According to DFT-PBE, UNb₃B₆ [R3m] has an energy of formation of -0.69 eV per atom.
In the lab, CdSO4 (orthorhombic, Pmn21) shows a density of 4.69 g/cm³ (298 K). According to DFT (r2SCAN), CdSO4 [Cmcm] has a density of 4.73 g/cm³, an energy above competing phases of 6 meV/atom and a cohesive energy of 4.09 eV/atom.
At the r2SCAN+D4 level, BPH₂F₆ [P2₁/m] shows a density of 2.28 g/cm³.
According to DFT-PBE, ScCoGa [Pnma] has a shear modulus of 35.5 GPa and a Young's modulus of 97 GPa.
Experimentally, Ce2Sb (I4/mmm) has a volume of 30.65 Å³/atom (293 K, diffraction). At the DFT (r2SCAN) level, Ce2Sb [I4/mmm] shows a volume of 31.1 Å³ per atom.
In the lab, Cu2O (Pn-3m) shows a volume of 12.96 Å³/atom (diffraction). At the hybrid DFT (HSE06) level, cuprite (Cu₂O) shows a volume of 13.1 Å³ per atom.
When RbCuO2 (Cmcm) is measured, the volume is 19.50 Å³/atom (diffraction). At the DFT (r2SCAN) level, RbCuO2 [Cmcm] (no spin) shows a volume of 19.4 Å³ per atom.
According to DFT-PBE, Ni₂TeO₆ [P312] has a net moment of 0.00 μB per atom.
At the DD-r2SCANH with spin-orbit coupling level, Na₂PbI₄ [I4/mmm] shows a calculated band gap of 2.17 eV.
At the DFT (r2SCAN) level, V₅Si₃B [P6₃/mcm] shows a net moment of 0.00 μB per atom.
At the DFT (r2SCAN) level, ScZrGe₂ [Pmc2₁] shows a density of 6.18 g/cm³, an energy above competing phases of 15 meV/atom, a cohesive energy of 5.24 eV/atom and a states at Fermi level of 0.38 per eV per atom.
At the r2SCAN+rVV10 level, NiCoV2O6 [P1] shows a density of 5.44 g/cm³ and a cohesive energy of 5.78 eV/atom.
According to DFT-PBE, Cr₃Re₂ [I4/mmm] has an energy of formation of 0.05 eV per atom.
At the r2SCAN+U level, Sr₃Bi₂Fe₂O₉ [I4/mmm] shows a largest atomic moment of 3.71 μB, a magnetisation of 0.00 T, a size of the spin polarisation at Fermi level of 0.0 % and a lead of parallel spins over the best other order of -177 meV per magnetic atom.
According to DFT (r2SCAN), NaFeF₃ [Cmcm] has an energy of formation of -2.61 eV per atom.
At the DFT (r2SCAN) level, CoGeO₃(OH) [P2₁] (NSP calculation) shows a bulk modulus of 226 GPa.